Computed values

Q: What does HSEsol give for orthorhombic S (C2221)?
A: The calculated minimum direct band gap is 2.766 eV and the harmonic mean of the directional hole effective masses is 1.063 m0.

Q: What does DSH give for LiNbO3-type ZnSnO3 (R3c)?
A: The calculated minimum direct band gap is 4.097 eV.
Measurements on it find a band gap of 3.4 eV.

Task: estimate the LAK result for monoclinic AgAuSnO2 (C2/c) (cell parameters taken from AgAuPbO2).
Answer: calculated minimum direct band gap 1.803 eV

Task: estimate the r²SCAN result for monoclinic Sn4Hg2S3Te3 (Pm).
Answer: calculated minimum direct band gap 0.731 eV

Task: estimate the r²SCAN+D3(BJ) result for β-cristobalite SiO2 (Fd-3m).
Answer: calculated minimum direct band gap 6.087 eV
Experimentally, SiO2 (P42/mnm) has an optical gap of 8.75 eV (single crystal, 290 K, optical absorption threshold).

Task: estimate the HISS result for monoclinic Zn4S2SeTe (Pm) ((001)-plane biaxial strain: -2.4%).
Answer: calculated minimum direct band gap 1.946 eV

Task: estimate the HSE result for cubic Ag3PO4 (P-43n) ((001)-plane biaxial strain: +0.75%).
Answer: calculated minimum direct band gap 1.912 eV, median optical transition energy E_med 10.58 eV, energy relative to the unstrained structure 0.327 meV atom⁻¹ and mean in-plane stress σ∥ (positive = tensile) 0.653 GPa

Task: estimate the HSE result for rhombohedral BaCaBiBr (R-3m) (uniaxial strain ∥ [1-100]: -1.5%).
Answer: calculated minimum direct band gap 2.432 eV

Q: What does r²SCAN+D3(BJ)-ATM give for Rb2TeSeS4 (P1)?
A: The calculated minimum direct band gap is 1.494 eV.

Q: What does HSE give for rhombohedral Li3TaS3Te (R3m)?
A: The calculated minimum direct band gap is 3.785 eV and the harmonic mean of the directional hole effective masses is 1.743 m0.

Task: estimate the GW (G0W0@r²SCAN) result for antiperovskite Sr3GeO (Pnma) ([010] axis strained by +2.4%, remaining dimensions unchanged) (remark: doubtful: the k-mesh, or the interpolation on it, may be too coarse).
Answer: calculated minimum direct band gap 0.846 eV

Q: What does HSE06+D3(BJ) give for tetragonal SeO3 (P-421c) (under 4 GPa)?
A: The calculated minimum direct band gap is 4.286 eV.

Q: What does RS-DDH give for orthorhombic C4H6I2N2Zn (Cmcm)?
A: The calculated minimum direct band gap is 6.703 eV.

Task: estimate the HSE result for orthorhombic In8Ga2AsPSb8 (C222).
Answer: calculated minimum direct band gap 0.220 eV

Task: estimate the LC-ωPBE result for PbTiAs2O8 (C2/m) (+1.5% biaxial strain in the (010) plane).
Answer: calculated minimum direct band gap 9.622 eV

Task: estimate the HSE result for tetragonal TiSiO4 (I41/a) (uniaxial strain ∥ [110]: +4.5%).
Answer: calculated minimum direct band gap 3.997 eV

Q: What does GW (G0W0@HSE06) give for In2Al4As5P (P3m1)?
A: The calculated minimum direct band gap is 2.037 eV.

Task: estimate the DD-RSH-CAM result for C8H18As2O4 (C2/m).
Answer: calculated minimum direct band gap 7.861 eV

Q: What does r²SCAN give for rhombohedral LaCdSbS (R-3m) (cell parameters taken from LaZnSbS)?
A: The calculated minimum direct band gap is 0.994 eV.

Q: What does CAM-B3LYP give for trigonal Li2TiCl6 (P-31m)?
A: The calculated minimum direct band gap is 6.717 eV.

Q: What does N12-SX give for rhombohedral LiCo2IO6 (R3)?
A: The calculated minimum direct band gap is 2.692 eV.

Task: estimate the optB88-vdW result for trigonal Sn5SSe9 (P3m1).
Answer: calculated minimum direct band gap 0.897 eV

Q: What does WC give for Ba2GeSe4 (P21/m)?
A: The calculated minimum direct band gap is 1.572 eV.

Task: estimate the rVV10 result for orthorhombic C6H6N2O2 (Pna21).
Answer: calculated minimum direct band gap 2.514 eV

Task: estimate the HSE result for rhombohedral BaMgSeSO8 (R3) (under 7.5 GPa).
Answer: calculated minimum direct band gap 6.770 eV

Q: What does HSE give for trigonal Sr3Mg2Ag2As4 (P-3m1)?
A: The calculated minimum direct band gap is 0.788 eV and the harmonic mean of the directional hole effective masses is 0.129 m0.

Task: estimate the HSE result for tetragonal MgB2O4 (I4/m).
Answer: calculated minimum direct band gap 6.713 eV

Q: What does GW (G0W0@HSE06) give for monoclinic CoCl3 (C2/m)?
A: The calculated minimum direct band gap is 4.551 eV and the median optical transition energy E_med is 8.461 eV.

Task: estimate the r²SCAN+rVV10 result for triclinic C22H10Cl4N2 (P-1).
Answer: calculated minimum direct band gap 1.475 eV

Q: What does HSE give for orthorhombic PbS (Amm2)?
A: The calculated minimum direct band gap is 1.235 eV.
As measured, PbS (rocksalt, Fm-3m) has a smallest direct gap of 0.41 eV (300 K, direct).

Q: What does CAM-B3LYP give for monoclinic SrMg3PbN4 (Cm)?
A: The calculated minimum direct band gap is 4.244 eV.

Task: estimate the DD-RSH-CAM result for CrVO4-type GaPO4 (Cmcm) (on the lattice of AlPO4).
Answer: calculated minimum direct band gap 8.270 eV
In experiments on unstrained GaPO4 (P3121), the band gap is 7.1 eV.